According to MACE-MPA-0 (machine-learned potential), the ruthenium iridium oxide RuIrO4 in I41md has a bulk elastic modulus of 248 GPa. According to HSE06, Sc_Bi in skippenite (Bi2Se2Te) (1 in 14) has a computed maximum gap around the Fermi energy of 1.535 eV and a computed energy gap between occupied and unoccupied states of 1.535 eV. In the lab, undoped Bi2Se2Te (alloy, R-3m) shows a band gap of 0.25 eV (ARPES at 10-80 K). According to HSE06, Si2Se in Cmcm has a computed bandgap energy of 0.55 eV. At the HSE06 level, V_O^× (next to 3 Zn) in potassium sodium zinc oxide KNaZn3O4 in Cm (27-atom cell, from the pure elements) (remark: doubtful: it includes the strain energy of another functional's geometry) shows an energy of formation of 3.87 eV. At the MS-PBEl level, a (0001) slab of Rh2Cu2Zn3 intermetallic in R-3m (6.0 Å film) (remark: doubtful: it includes the strain energy of another functional's geometry) shows a surface energy of 1.48 J/m^2. At the HSE06 level, a (001) slab of Pt4Cu5 intermetallic in I4/mmm (5.7 Å film) shows a computed bandgap energy of 0.00 eV. According to r2SCAN+D3(BJ), a 2D sheet of ZrSe2Cl2 in C2/m (2 layers) has a VBM depth below vacuum of 6.02 eV. According to r2SCAN+SOC, Cd_Al in Nb4AlC3 MAX phase (25% Cd) has a DOS within ~0.4 eV of E_F of 0.301 states/eV per atom. At the HSE06 level, V_O^× (site 1 of 2) in titanium orthosilicate in P63mc (36-atom cell) shows a computed maximum gap around the Fermi energy of 3.972 eV and a computed energy gap between occupied and unoccupied states of 3.972 eV. According to HSE06, Nb substituting for Si in Cu2ZnSiS4 in Pmn21 (1 in 4) has a computed maximum gap around the Fermi energy of 1.389 eV, a computed energy gap between occupied and unoccupied states of 1.389 eV, a total spin moment per cell of 1 μ_B and a largest local magnetic moment (spin contribution) of 0.646 μ_B. Measurements on undoped Cu2ZnSiS4 (wurtz-stannite, Pmn21) find a band gap of 2.99 eV (indirect, E perpendicular to c, extrapolated to 0 K). According to PET-OMAD-S+D3(BJ) (machine-learned potential), Nb2O5 in Pmmn has an average volume per atom of 13.8 Å3/atom. When Nb2O5 (C2/c) is measured, the volume is 11.91 Å³/atom (diffraction). At the HSE06 level, In_Ga^× in ordered In0.75Ga0.25Te0.25S0.75 in Pm (32-atom cell) shows a computed maximum gap around the Fermi energy of 1.799 eV and a computed energy gap between occupied and unoccupied states of 1.799 eV. At the vdW-DF2 level, a (001) slab of palladium telluride Pd4Te in P-421c (8.6 Å film) shows a WF of 5.11 eV. According to r2SCAN, Sc_Al in tetragonal Pt3Al in P4/mbm (1 in 8) has a substitution energy E_sub of -1.09 eV. According to r2SCAN+SOC, Cd_Al in LiMoOsAl intermetallic in F-43m (1 in 8) has a DOS within ~0.4 eV of E_F of 0.309 states/eV per atom. At the mBEEF level, YAu2Ga2 intermetallic in I4/mmm shows a DOS within ~0.4 eV of E_F of 0.439 states/eV per atom. According to HSE12s, Mo_V in ordered TiVGe0.5Si0.5 in P4mm (1 in 8) has a DOS within ~0.4 eV of E_F of 0.415 states/eV per atom. According to MS2, the hafnium titanium nitride HfTi2N3 in C2/m (remark: doubtful: it includes the strain energy of another functional's geometry) has an E_form of -1.82 eV per atom. At the PBEsol level, Au_Fe in Hf2Fe3Pt intermetallic in P63/mmc (1 in 18) (remark: doubtful) shows a DOS within ~0.4 eV of E_F of 0.970 states/eV per atom, a spin polarization near the Fermi level of 1.30 %, a total spin moment per cell of 1.425 μ_B and a largest local magnetic moment (spin contribution) of 1.689 μ_B. At the HISS level, Bi2Sb2Te3 (11-20) in R-3m (8.7 Å film) shows a computed minimum direct band gap of 0.587 eV. According to PBEsol+D3(BJ), SrLaGe4 in I-4m2 has a DOS within ~0.2 eV of E_F of 0.412 states/eV per atom. According to rVV10, a sheet of VPt2S4Te2 in C2/m (2 layers) has a net spin moment of 0.14 Bohr magnetons per atom. At the PET-OMat-S (machine-learned potential) level, CsAgRuBr3Cl3 in P1 shows a Voigt–Reuss–Hill shear modulus of 3.16 GPa, a Hill Young's modulus E_H of 8.55 GPa, a maximum zone-centre phonon frequency ω_max of the modelled cell of 296.2 cm-1, an enthalpy of mixing ΔH_mix from the P312 end members CsAgRuCl6 and CsAgRuBr6 of -1.668 meV per atom, a polycrystalline Poisson's ratio ν (Hill average) of 0.354 and a polycrystalline longitudinal sound velocity of 1.998 km/s. At the HSE06 level, scandium orthoaluminate perovskite in Pnma shows a computed bandgap energy of 6.61 eV. At the mBEEF level, V_Al^× (site 1 of 2) in zinc aluminum tin oxide ZnAl2SnO6 in R3 (40-atom cell, from the pure elements) (remark: doubtful: it includes the strain energy of another functional's geometry) shows an energy of formation of 11.79 eV. According to PBEsol, Ag_Pd (next to 4 Cr and 8 Pd) in VCrPd6 intermetallic in P4/mmm (1 in 24) has an a-axis length of 3.855 angstrom, a c-axis length of 7.656 angstrom, a mean dopant–neighbour distance over the 12 closest atoms of 2.763 angstrom and a relative change in volume per atom of 0.550 %. According to r2SCAN+SOC, CdZn2STe2 in Imm2 (remark: doubtful: it includes the strain energy of another functional's geometry) has an E_form of -0.63 eV per atom. At the HISS level, Ni_Ag (5-fold site) in disilver hydrogen phosphate in P3112 (1 in 6) (remark: doubtful) shows a computed maximum gap around the Fermi energy of 1.463 eV and a total spin moment per cell of 1 μ_B. According to PBEsol, a (010) slab of calcium yttrium zirconium nitride Ca3YZr2N6 in C2/m (5.0 Å film) has a WF of 3.66 eV. According to r2SCAN, Al substituting for Sb (site 1 of 2) in Ca8BiSb5 in I-4 (1 in 10) has an a-axis length of 9.562 angstrom, a c-axis length of 9.461 angstrom, a mean dopant–neighbour distance over the 8 closest atoms of 3.499 angstrom and a relative change in volume per atom of 0.831 %. At the optB86b-vdW level, Ru2In3Pb intermetallic in Fmmm (remark: doubtful: it includes the strain energy of another functional's geometry) shows an enthalpy of mixing ΔH_mix from the P4/mmm end members RuIn2 and RuPb2 of 18.93 meV per atom. At the LDA level, the scandium hafnium nitride ScHf5N5 in P-1 shows a DOS within ~0.4 eV of E_F of 0.325 states/eV per atom.